DFT results

crystal  theory  cell volume per atom [Å³ per atom]  experiment
TiO₂-II  DFT (PBE)  10.5  TiO2 (P42/mnm): volume = 10.41 Å³/atom (diffraction)